Calculated properties

PET-OMat-S+D3(BJ) (machine-learned potential) gives Cs2MnS2 (space group Ibam) (-0.75% uniaxial strain along [001]) a volume of 32.2 Å³ per atom. As measured, unstrained Cs2MnS2 (Ibam) has a volume of 33.54 Å³/atom (diffraction).
DFT-PBEsol gives monoclinic Co$_{3}$RuSi$_{8}$ (space group C2/m, #12) (at a pressure of 4.5 GPa) a density of states within about 0.4 eV of the Fermi level of 0.390 states/eV per atom.
GFN1-xTB (tight binding) gives orthorhombic Ga$_{8}$PAs$_{6}$Sb (space group Pmm2, #25) (biaxial ε$_{∥}$ = -1%, (001) plane) a volume of 24.2 Å³ per atom.
DFT (LDA) gives rhombohedral SnPbS$_{3}$ (space group R3m, #160) a lowest optical phonon at the zone centre (negative if imaginary) of 42.74 cm⁻¹.
DFT (LDA) gives cubic YAgCs$_{2}$F$_{6}$ (space group Fm-3m, #225) a volume of 18.1 Å³ per atom.
BLYP predicts that trigonal MoCrN$_{2}$ (space group P3m1, #156) (biaxial ε$_{∥}$ = -1.5%, (0001) plane) has a calculated band gap of 0.00 eV.
DFT-PBEsol predicts that monoclinic GaInSc$_{2}$O$_{6}$ (space group Cm, #8) (+2.4% biaxial strain in (001), no Poisson relaxation) has a mean electron effective mass of 0.42 electron masses.
DFT-PBEsol predicts that tetragonal FeSrNO$_{2}$ (space group P4/mmm, #123) has a volume of 11.0 Å³ per atom.
DFT-PBE predicts that monoclinic Y$_{4}$SbO$_{4}$Cl (space group P2/m, #10) has a volume of 18.5 Å³ per atom.
SCAN predicts that tetragonal W$_{2}$Ge$_{3}$C$_{5}$ (space group I-4m2, #119) (remark: doubtful: it includes the strain energy of another functional's geometry) has a formation energy of 0.62 eV per atom.
PET-OMAD-S (machine-learned potential) gives trigonal Hg$_{3}$CdS$_{3}$Te (space group P3m1, #156) a volume of 27.3 Å³ per atom.
DFT (LDA) predicts that tetragonal Sr$_{2}$AlNbO$_{6}$ (strontium aluminum niobate) (space group P4/mmm, #123) (remark: doubtful: it includes the strain energy of another functional's geometry) has a formation energy of -3.46 eV per atom.
DFT-PBEsol predicts that orthorhombic Ga$_{2}$BiN$_{3}$ (space group Imm2, #44) has a density of 7.812 g/cm³, a mean distance to the nearest neighbour of 2.006 Å, a lattice constant a of 3.298 Å, a lattice constant b of 10.48 Å, a lattice constant c of 4.805 Å and a mean distance from the Bi site to its 4 nearest neighbours of 2.383 Å.
DFT (LDA) predicts that YAsTeSe (space group R3m) has a formation energy of -0.67 eV per atom.
DFT-PBEsol predicts that tetragonal SrTiO$_{3}$ (strontium titanate) (space group P4mm, #99) (biaxial ε$_{∥}$ = +0.8%, (001) plane) has a mean electron effective mass of 0.56 electron masses. In experiments on SrTiO3 (phase not stated), the electron mass is 5 m_e (1.4e+20 carriers per cm³, 0.3 to 4 K, density-of-states, all ellipsoids, n-type, electronic heat capacity).
PBE+D3 predicts that In2GaAl2Sb5 (space group R3m) (+1% uniaxial strain along [1-100], other dimensions held) has an energy relative to the unstrained cell of 0.854 meV/atom and a uniaxial stress, positive in tension of 0.828 GPa.